Mn3N in P6322, (10-10) surface; DFT (r2SCAN); work function 3.40 eV
beta-CuSe; DFT-PBEsol; density 6.22 g/cm³; energy above competing phases 20 meV/atom; states at Fermi level 0.32 per eV per atom; vs lab value: CuSe (klockmannite (α), P63/mmc): density 5.99 g/cm³
beta-TaON (11-1); DFT-PBEsol; ionization energy 6.36 eV
YHf4N5 in I4/m; DFT (r2SCAN); net magnetic moment 0.00 μB/atom
Ta2NbC3 in Immm, No. 71; DFT (r2SCAN); bulk modulus 330 GPa
InGa4Sb5 in R3m, No. 160, substitutional Co on the Ga site; the study of a defect (r2SCAN+rVV10, against HSE06's band edges); defect's formation energy in mid-gap, under the growth that favours it 1.13 eV
Sc3AlO6 in R-3, No. 148, ion: Cu, by: interstitial, directions: 1; a learned potential (on structures that it relaxed and DFT didn't); migration barrier for interstitial Cu along the easiest path, by a learned potential 1.406 eV
Sc2InN in P63/mmc, No. 194, spin-paired calculation; r2SCAN+rVV10; density 5.35 g/cm³; cohesive energy 5.34 eV/atom; states at Fermi level 0.537 per eV per atom
Mn2Fe3Al4 (101) in C2/m, No. 12; DFT (r2SCAN); work function 4.50 eV
NbGe2 (11-21) in P6222, No. 180; the study of adsorption in HSE06+D4 (starting from r2SCAN's structures); adsorption energy of H by HSE06+D4 -0.20 eV; adsorption energy of S by HSE06+D4 -1.74 eV; adsorption energy of H less that of S by HSE06+D4 1.54 eV
Ba2SrO3 in Immm, No. 71; r2SCAN0; calculated band gap 4.49 eV
BaSc2Te4 in Pnma, No. 62; r2SCAN+rVV10; formation energy -1.66 eV/atom
Pd5Zn2P in Pbam, No. 55; DFT (r2SCAN); density 10.10 g/cm³; energy above competing phases 25 meV/atom; cohesive energy 3.88 eV/atom; states at Fermi level 0.32 per eV per atom
Ni2PtGa in P4/mmm, No. 123, pH: 7; a Pourbaix diagram (r2SCAN, with tabulated energies of ions and oxides); driving force to decompose in water at pH 7 and 1.23 V 2.45 eV per atom; share of its atoms other than O and H that dissolve or leave as gas at pH 7 and 1.23 V 12 %; volume of the solids with oxygen that it turns into at pH 7 and 1.23 V, over its own 2.0
Zr3O in R32, No. 155, interstitial He; DFT (r2SCAN); binding energy of one added He atom -2.47 eV; volume that one added He atom takes up 5.8 Å³; change of the cell's net moment with one He atom added 0.00 μB
Fe2Ir in I4/mmm, No. 139; DFT (r2SCAN) (remark: 50% if the elements aren't told apart); share of the equilibrium shape on its main form of face 33 %